Formula & Space group & System & experimental value & Method & Remark & Result \\
\hline
La$_2$Rh$_3$Al$_5$ & Ibam, orthorhombic & (011) surface plane & - & DFT-r2SCAN & - & surface energy 1.3 J/m² \\
La$_3$AlO$_6$ & Cmc2$_1$, orthorhombic & (010) surface plane & - & r2SCAN+rVV10 & - & semilocal ionisation energy 5.69 eV; semilocal electron affinity 1.00 eV \\
YZr$_3$N$_4$ & Pm-3m, cubic & point defect $\mathrm{Al_{i}}$ & - & DFT-r2SCAN & - & change of the cell's net moment with one Al atom added 0.00 μB \\
In$_5$Bi$_2$Te & Cm, monoclinic & (100) surface plane & - & r2SCAN+rVV10 & - & surface energy 0.5 J/m² \\
Y$_4$As$_3$ & I-43d, cubic & - & - & DFT-r2SCAN & - & net magnetic moment 0.3 μB per atom \\
Bi$_2$TeS$_5$ & Cmcm, orthorhombic & - & - & HSE06 with spin-orbit coupling & - & excess of the least direct gap over the band gap by HSE06 with spin-orbit coupling 0.10 eV; narrowing of HSE06's band gap by spin-orbit coupling 0.06 eV \\
Pr$_2$Mn$_4$Co$_{13}$ & P1, triclinic & spin polarization neglected & - & DFT-r2SCAN & - & formation energy 0.4 eV per atom \\
BaPd$_2$Ga & Pmmn, orthorhombic & (001) surface plane & - & r2SCAN+rVV10 & - & surface energy 0.7 J/m² \\
stannite Cu$_2$HgGeTe$_4$ & - & - & - & r2SCANh & - & volume 29 Å³ per atom \\
I-copper tungsten selenide & - & point defect $\mathrm{V_{W}}^{0}$ & - & r2SCAN+rVV10 & - & change of the net moment by a vacancy 0.00 μB \\
LiSr12Cu11Sc12Se36 & Imm2 & - & - & DFT-r2SCAN & - & volume 23 Å³ per atom \\
K$_2$Dy$_4$Cu$_4$Se$_9$ & C2/m, monoclinic & point defect $\mathrm{V_{Cu}}^{0}$, Cu-rich regime & - & DFT-r2SCAN & - & formation energy 0.2 eV \\
Ca$_4$Zr$_3$V$_8$MoO$_{32}$ & I-42m, tetragonal & spin polarization neglected & - & DFT-r2SCAN & - & volume 12 Å³ per atom \\
In$_3$GaBi$_4$ & I-42m, tetragonal & - & - & r2SCAN+rVV10 & - & formation energy 0.0 eV per atom \\
CdBeO$_2$ & I-42d, tetragonal & - & - & r2SCANh & - & calculated least direct gap 2.83 eV; calculated band gap with spin-orbit coupling 2.75 eV; density 6.20 g/cm³; energy above competing phases 111 meV/atom \\
GdCu$_9$In$_2$ & P4/mbm, tetragonal & - & - & DFT-r2SCAN & - & bulk modulus 124 GPa \\
Sm2S3 & Pnma & - & Sm2S3 (phase not stated): formation enthalpy = -1058 kJ/mol (298.15 K) & HSE06+D3 & - & formation energy -2.5 eV per atom \\
Nd$_3$NSe$_3$ & Pnma, orthorhombic & (100) surface plane & - & r2SCAN+rVV10 & - & surface energy 0.5 J/m² \\
BeSnP2 & I-42d & - & - & r2SCAN+rVV10 & - & energy of the cheapest swap of two unlike atoms 1.11 eV \\
BaAu & Pnma, orthorhombic & - & - & DFT-r2SCAN & - & formation energy -0.8 eV per atom \\
ytterbium manganite (YbMnO$_3$) & Pnma, orthorhombic & - & YbMnO3 (hexagonal manganite, P63cm): ordered moment = 3.41 μB (single crystal, for Mn, 13 K, single-crystal neutron diffraction) & DFT-r2SCAN & the magnetic order is undecided & largest atomic moment 3.16 μB; magnetisation 0.65 T; lead of parallel spins over the best other order -8 meV per magnetic atom \\
B2 MnNi & - & (110) surface plane & - & DFT-r2SCAN & on (110), C next to Mn, H to Mn and Ni & barrier to splitting adsorbed CH4 in r2SCAN 1.02 eV; barrier to splitting gaseous CH4 in r2SCAN 0.955 eV; transition-state energy for splitting CH4 in r2SCAN 0.95 eV \\
Ag2CuTaTe4 & P-42m & - & - & the study of doping limits (r2SCAN+rVV10, against HSE06's band edges) & - & n-type doping limit below the conduction-band bottom 0.59 eV; p-type doping limit above the valence-band top -0.05 eV \\
AgAl$_3$As$_2$Te$_2$ & P-4m2, tetragonal & - & - & HSE06 with spin-orbit coupling where it matters, averaged at 300 K, over all directions & - & mean hole mass in HSE06 0.65 mₑ \\
sodium silicide (NaSi) & C2/c, monoclinic & - & bulk modulus = 24 GPa (powder, Murnaghan equation of state) & DFT-r2SCAN & - & bulk modulus 21 GPa \\
InSiS$_3$ & P-31m, trigonal & - & - & r2SCAN+rVV10 & - & exfoliation energy 16.8 meV/Å² \\
diniobium carbide (Nb$_2$C) & P-3m1, trigonal & (0001) surface plane & - & DFT-r2SCAN & on (0001), with the saddle 0.56 eV below the gas & barrier to splitting gaseous H2 in r2SCAN 0 eV \\
Ge2IrSi21O48 & C2 & - & - & DFT-r2SCAN & - & formation energy -2.8 eV per atom \\
Sc$_5$In$_6$ & Immm, orthorhombic & - & - & DFT-PBEsol & - & bulk modulus 65 GPa \\
Zr$_3$Cu$_4$Ge$_6$ & I4/mmm, tetragonal & - & - & revTPSS & - & density 7.85 g/cm³; states at Fermi level 0.23 per eV per atom \\
La4Ni3Ru & Pmm2 & - & - & DFT-r2SCAN & - & shear modulus 9 GPa; Young's modulus 26 GPa \\
Y$_4$C$_7$ & P2$_1$/c, monoclinic & - & - & DFT-HSE06 & - & calculated band gap 1.2 eV \\